Formula, Symmetry, Method, Remark, Cell volume per atom [Å³ per atom], expt.
tetragonal Ag₂PdH₄, I4/mmm, SevenNet-0 (machine-learned potential), doubtful: it relaxed to a cell whose proportions differ from the given one's by over 8%, 10.9, -
ferroelectric NaNO₂, -, PBE+D3(BJ), -, 13.4, volume = 13.83 Å³/atom (diffraction)
monoclinic SiGe₂N₄, P2₁/m, SevenNet-0 (machine-learned potential), -, 11.9, -
zinc-blende GaSb, F-43m, PET-MAD-S 1.6+D3(BJ) (machine-learned potential), -, 28.4, -
trigonal YScO₃, P3m1, MACE-MPA-0 (machine-learned potential), -, 12.7, -
L12 CuNi₃, -, EAM (force field), -, 11.3, -
tetragonal MgLiNiIn, I4̄m2, PBEsol, -, 15.3, -
cubic Ta, Im3̄m, PBEsol, -, 17.7, volume = 18.06 Å³/atom (diffraction)